r2SCAN+D3(BJ) predicts that orthorhombic ZrW₃S₆Te₂ (space group Imm2, #44) (-2% uniaxial strain along [001]) has a calculated bandgap of 0.0 eV.
PET-OMat-S (machine-learned potential) gives hexagonal Fe₆MgAs₄ (space group P6̄m2, #187) a K_0 of 162 GPa.
GW (G₀W₀@HSE06) gives trigonal AlHgCsCl₆ (space group P312, #149) a calculated bandgap of 5.7 eV.
HSE06+D3(BJ) gives rhombohedral rhenium hexafluoride (space group R3̄, #148) a maximum site-projected spin moment of 0.534 Bohr magnetons.
DFT (LDA) gives tetragonal FeCo₂B₂ (space group P4/mbm, #127) a mean density of states in a window of roughly ±0.2 eV centred on E_F of 0.893 states/eV per atom, a spin polarisation near the Fermi level of -14.53 %, a maximum site-projected spin moment of 1.401 Bohr magnetons, a MAE (positive for easy axis) of -0.004 meV/atom, a MAE per unit volume (positive for easy-axis anisotropy) of -0.072 MJ/m³ and an orbital moment of the most magnetic element of 0.046 Bohr magnetons.
sX-LDA predicts that SeO (space group Ama2) has a calculated minimum direct energy gap of 0.987 eV.
MS1 predicts that rhombohedral Pd₉ScMg₂ (space group R3̄m, #166) (on the lattice of Mg2ScNi9) has a mean density of states in a window of roughly ±0.4 eV centred on E_F of 0.472 states/eV per atom.
DFT (r2SCAN) predicts that monoclinic Ba₆Se₄S (space group C2/m, #12) (-2% biaxial strain in the (100) plane) has an a of 8.202 Å, a b lattice parameter of 13.69 Å, a lattice parameter c of 7.936 Å, a mass density of 4.621 g/cm^3, a mean distance to the closest neighbouring atom of 3.239 Å and a minimum first-shell coordination distance d_min of S of 3.207 Å.
DFT (PBEsol) predicts that monoclinic Zn₃Au₈ (space group C2/m, #12) has a volume per atom of 16 Å^3/atom.
DFT (r2SCAN) gives hexagonal VNbNa₂S₄ (space group P6̄m2, #187) (remark: doubtful: the gap is so narrow that the bands may be inverted) a conduction-band effective mass of 0.85 m0.
rSCAN predicts that fct PtCo (+1.5% biaxial strain in the (001) plane) has a magnetization M of 1.2 Bohr magnetons per atom. Experimentally, unstrained PtCo (P4/mmm) has a net moment of 1.2 μB/atom.
PET-MAD-S 1.6 (machine-learned potential) predicts that triclinic ordered FrBr₀.₂Cl₀.₂I₀.₆ (space group P1̄, #2) (P1 order with 42% unlike pairs) has a volume per atom of 55 Å^3/atom.
DFT (PBEsol) gives tetragonal Al₈Ga₄PtAgLa₂ (space group I4/mmm, #139) a K_0 of 92 GPa.
hybrid DFT (HSE06) gives Mn2Ir4GaAl (space group P4/mmm) a formation energy from the elements of -0.7 eV atom⁻¹.
hybrid DFT (HSE06) predicts that GeIn4STe6 (space group P-3m1) (-3% biaxial strain in the (0001) plane) has a mean density of states in a window of roughly ±0.4 eV centred on E_F of 0.200 states/eV per atom.
hybrid DFT (HSE06) predicts that orthorhombic ordered Mg₀.₄Hg₀.₆Se₀.₂S₀.₂Te₀.₆ (space group C222₁, #20) has a calculated minimum direct energy gap of 1.027 eV and a hole eff. mass (directional harmonic avg.) of 0.264 m0.
DFT (r2SCAN) predicts that rhombohedral CuGeSbSe (space group R3m, #160) has a calculated bandgap of 0.0 eV.
SG4 predicts that rhombohedral SnSi₆CGe₆ (space group R3m, #160) (remark: doubtful: it includes the strain energy of another functional's geometry) has a formation energy from the elements of 0.3 eV atom⁻¹.
PET-MAD-S 1.6 (machine-learned potential) gives trigonal ordered Hf₀.₅Zr₁.₅SiC₃ (space group P3m1, #156) a K_0 of 158 GPa.
PET-OMat-S+D3(BJ) (machine-learned potential) predicts that rhombohedral Sb₂Se₂Te (space group R3m, #160) (+2.25% shear strain between [11-20] and [1-100]) has a strain energy E_s of 1.124 meV/atom and a stress in shear of 0.559 GPa.
Stillinger-Weber (force field) predicts that trigonal Zn₃Se₂Te (space group P3m1, #156) has a volume per atom of 25 Å^3/atom.
DFT (r2SCAN) predicts that coesite (silica) (+1.6% biaxial strain in the (010) plane, other dimensions held) has a calculated bandgap of 6.3 eV. In the lab, unstrained SiO2 (quartz, P3121) shows a band gap of 9.0 eV (approximate).
rVV10 predicts that trigonal Al₃NAs₂ (space group P3̄m1, #164) has a volume per atom of 15 Å^3/atom.
DFT (PBEsol) gives rhombohedral Pb₄N₂HBr (space group R3̄m, #166) a volume per atom of 20 Å^3/atom.
rSCAN predicts that trigonal Pt₂TiSSe₅ (space group P3m1, #156) has a mean density of states in a window of roughly ±0.2 eV centred on E_F of 0.128 states/eV per atom.
SevenNet-0+D3(BJ) (machine-learned potential) predicts that hexagonal RbCdCO₃H (space group P6̄m2, #187) has a wavenumber of the lowest-lying optical phonon at the Brillouin zone centre (negative if imaginary) of -183.9 cm^-1.
G0W0+BSE predicts that rhombohedral InScY₂O₆ (space group R3̄, #148) has an exciton binding energy (lowest direct state) of 0.573 eV, a lowest dipole-allowed exciton energy of 5.850 eV, a strong-absorption onset (α = 10 μm⁻¹) of 5.694 eV, a reflectance R at λ = 589 nm of 11.49 % and a n at 589 nm of 2.026.
hybrid DFT (HSE06) gives tetragonal PdPtGeSi (space group P4mm, #99) a wavenumber of the lowest-lying optical phonon at the Brillouin zone centre (negative if imaginary) of 112.3 cm^-1.
r2SCAN+D4 predicts that CH6N4O4 (space group P21/c) (at 6 GPa) has a volume per atom of 7 Å^3/atom. Experimentally, CH6N4O4 (P21/c) at ambient pressure has a volume of 9.09 Å³/atom (296 K, diffraction).
DFT (r2SCAN) predicts that cubic tungsten (space group Pm3̄n, #223) (+2% uniaxial strain along [111], other dimensions held) has a mean distance to the closest neighbouring atom of 2.618 Å, a minimum first-shell coordination distance d_min of W of 2.547 Å and a longest W bond length in the first coordination shell of 3.152 Å.
DFT (r2SCAN) gives tetragonal CrCu₂GeSe₄ (space group I4̄2m, #121) (-3% biaxial strain in the (001) plane) a magnetization M of 0.5 Bohr magnetons per atom.
PBEsol+D3 gives hexagonal Al₂MgP₂ (space group P6₃/mmc, #194) a second-order elastic constant C44 of 36.08 GPa, a polycrystalline Poisson's ratio ν (Hill average) of 0.250, a polycrystalline longitudinal elastic wave velocity v_l of 7.560 km/s, a S-wave velocity of the polycrystalline material of 4.366 km/s and a Debye temperature from elastic constants of 540.6 K.